Within SevenNet-0 (machine-learned potential), Mg3NbIr4 (space group P4/mmm) is found to have a volume of 16 Å³ per atom.
Sn2Se (space group P63/mmc) was studied in DFT-PBEsol, where its volume equals 26 Å³ per atom.
Within DFT-PBEsol, AuNiO2 (space group R-3m) is found to have a volume of 11 Å³ per atom.
KLi2VO4 (space group I-42m) was studied in DFT-HSE06, where its volume equals 13 Å³ per atom.
Within DFT-HSE06, Rb2VCl3F (space group Immm) (uniaxial strain ∥ [001]: +0.8%) (remark: not the ground state) is found to have a volume of 26 Å³ per atom.
Eu2PdCuP2 (space group P-6m2) was studied in DFT-PBEsol, where its volume equals 19 Å³ per atom.
SrZn2Pd3 (space group P6/mmm) was studied in vdW-DF2, where its volume equals 21 Å³ per atom.
MnGa4 (space group Im-3m) was studied in rMS-RPBEl, where its volume equals 17 Å³ per atom.
Within MACE-MPA-0 (machine-learned potential), zinc-blende BeS (space group F-43m) (-2% biaxial strain in the (111) plane) is found to have a volume of 14 Å³ per atom.
Within optB86b-vdW, SrAu3Ga2 (space group P6/mmm) is found to have a volume of 21 Å³ per atom.
Within DFT-r2SCAN, SrSc2TiO6 (space group P-3m1) is found to have a volume of 13 Å³ per atom.
ordered MgS0.2Se0.2Te0.6 (space group R3m) was studied in DFT (LDA), where its volume equals 29 Å³ per atom.
wurtzite silicon carbide ((11-20) biaxial strain, ε = -1.5%) was studied in DFT-PBEsol, where its volume equals 10 Å³ per atom. In the lab, unstrained SiC (P63mc) shows a volume of 10.34 Å³/atom (diffraction).
Within DFT-PBEsol, ordered Nb4Mo0.5W0.5 (space group P-1) is found to have a volume of 17 Å³ per atom.
Within DFT-HSE06, LaCu2BiO2Se2 (space group P4mm) ((100) biaxial strain, ε = +1.5%) is found to have a volume of 18 Å³ per atom.
Within r2SCAN+SOC, SrAg (space group R-3m) is found to have a volume of 37 Å³ per atom. When SrAg (Pnma) is measured, the volume is 31.59 Å³/atom (diffraction).
Within DFT-PBEsol, P2O2Se (space group I4/mmm) is found to have a volume of 12 Å³ per atom.
Within DFT (LDA), TiSi3C4 (space group P3m1) is found to have a volume of 11 Å³ per atom.
Hg3ZnSeS2Te (space group Cm) was studied in DFT-HSE06, where its volume equals 27 Å³ per atom.
Within PET-OMat-S (machine-learned potential), ordered W1.5Mo1.5Al (space group P-4m2) is found to have a volume of 16 Å³ per atom.
LiYTe2 (space group P4/mmm) was studied in DFT-r2SCAN, where its volume equals 29 Å³ per atom.
MgHf4Zn (space group P4/mmm) was studied in DFT-PBEsol, where its volume equals 20 Å³ per atom.
Within DFT-PBEsol, Ba2Sr2Bi2O (space group I4/mmm) is found to have a volume of 34 Å³ per atom.
Within PET-OMat-S (machine-learned potential), Zr3CoNi2Si3 (space group P-62m) is found to have a volume of 15 Å³ per atom.
TiRu3Al2 (space group Cmmm) was studied in rev-vdW-DF2, where its volume equals 14 Å³ per atom.
Al2InP3 (space group P6322) (-2.4% biaxial strain in the (10-10) plane) was studied in DFT-r2SCAN, where its volume equals 17 Å³ per atom.
MgNbRuNi (space group F-43m) was studied in DFT (LDA), where its volume equals 14 Å³ per atom.
Within AM05, CsCl2 (space group I4/mmm) (uniaxial strain ∥ [100]: -1.5%) is found to have a volume of 41 Å³ per atom.
Within DFT-PBEsol, CoB (cobalt monoboride) (space group Pnma) ((010) biaxial strain, ε = +1.5%) is found to have a volume of 8 Å³ per atom. When unstrained CoB (Pnma) is measured, the volume is 7.86 Å³/atom (diffraction).
Within DFT-r2SCAN, WPdNi2Ge2 (space group P4mm) is found to have a volume of 14 Å³ per atom.
AuCoO2 (space group R-3m) was studied in r2SCAN+rVV10, where its volume equals 11 Å³ per atom.
Within mBEEF, Co2N (dicobalt nitride) (space group Pnnm) is found to have a volume of 9 Å³ per atom. In the lab, it shows a volume of 9.52 Å³/atom (diffraction).